Calculated properties

## YPt4Ag [F-43m, no. 216]
PET-MAD-S 1.6 (machine-learned potential) results
B_0: 162 GPa

## ScInO3 [Pnma, no. 62]
SevenNet-0+D3(BJ) (machine-learned potential) results
E_form: -2.56 eV per atom

## MgCdPtO4 [Imma, no. 74]
hybrid DFT (HSE06) results
calculated band gap E_g: 2.67 eV

## LaIBr2 [Cmc2_1, no. 36], +2% uniaxial deformation along [100]
rVV10 results
atomic volume: 34.9 Å³/atom

## SnGe2S5Te [P1]
r2SCAN+D3(BJ) results
E_form: -0.32 eV per atom

## LiNbRhIn [F-43m]
WC results
calculated band gap E_g: 0.54 eV

## HfTaV2Ge2 [P4mm, no. 99]
DFT (r2SCAN) results
lattice parameter a: 3.628 Å
length of lattice vector c: 7.167 Å
theoretical density: 10.68 g/cm³
mean distance to the closest neighbouring atom: 2.606 Å
average distance from Hf to its 5 nearest neighbors: 2.696 Å

## SrMgAl4 [P6/mmm, no. 191], uniaxial [11-20] strain of +2%, laterally clamped
rVV10 results
remark: doubtful: the k-mesh, or the interpolation on it, may be too coarse
elastic strain energy: 1.986 meV per atom
axial stress under uniaxial loading (tensile positive): 1.615 GPa

## Al2O3 [P6_3/mmc, no. 194], at 12 GPa
DFT (r2SCAN) results
atomic volume: 8.6 Å³/atom
measured: Al2O3 (R-3c) at ambient pressure: volume 8.50 Å³/atom (diffraction)

## PbHgS2 [Amm2, no. 38]
rev-vdW-DF2 results
atomic volume: 24.7 Å³/atom

## CaScTaAu2 [I-4m2, no. 119]
DFT (r2SCAN) results
remark: doubtful
electrical resistivity at 300 K: 130.6 uOhm cm

## SnGeSe4 [Cmmm, no. 65]
DFT (r2SCAN) results
atomic volume: 25.8 Å³/atom

## BS [Fm-3m, no. 225]
rev-vdW-DF2 results
E_form: 0.61 eV per atom

## MgZn5S3Se3 [P3m1]
hybrid DFT (HSE06) results
calculated lowest direct bandgap: 2.802 eV

## Ti4C2SbTe [P-6m2], on the lattice of Hf4C2SbTe
DFT-PBEsol results
electrical resistivity at 300 K: 52.7 uOhm cm

## HgZn3S2Se2 [Pmm2]
BEEF-vdW results
Debye temperature from elastic constants: 239.9 K

## YSc2Al6 [P6/mmm, no. 191]
DFT (r2SCAN) results
lattice parameter a: 7.748 Å
length of lattice vector c: 3.327 Å
theoretical density: 3.271 g/cm³
mean distance to the closest neighbouring atom: 2.715 Å

## GdTeSe2O [P4/nmm, no. 129]
DFT-PBEsol results
E_form: -1.57 eV per atom

## Ag2GaBSSe3 [P1], -1% biaxial strain in the (001) plane
hybrid DFT (HSE06) results
calculated lowest direct bandgap: 2.218 eV

## PtZnGa [P-62m]
hybrid DFT (HSE06) results
calculated band gap E_g: 0.00 eV

## Ag2Ga2STe3 [C2, no. 5], at 3 GPa
hybrid DFT (HSE06) results
distance from gallium to the furthest atom in its first coordination sphere: 2.599 Å
relative volume variation: -5.426 %

## Zn2SbTe [P-6m2]
DFT-PBEsol results
density of states within about 0.2 eV of the Fermi energy: 0.350 states/eV per atom
intraband plasma frequency ω_p (isotropic average): 6.067 eV
in-plane Drude plasma frequency: 6.851 eV
free-carrier plasma energy in the c direction: 4.072 eV
product of resistivity and electron mean free path, averaged over directions: 13.33 10⁻¹⁶ Ω m²
ρλ perpendicular to the c-axis: 10.27 10⁻¹⁶ Ω m²

## Mn3ZnC [Pm-3m, no. 221], (110) plane strained biaxially by +1.2%
DFT-PBEsol results
softest optical mode frequency at q = 0 (negative if unstable): 170.1 cm^-1

## BaSb [C2/m]
DFT-PBEsol results
isotropic aggregate V_S: 1.660 km s⁻¹
Debye temperature from elastic constants: 163.7 K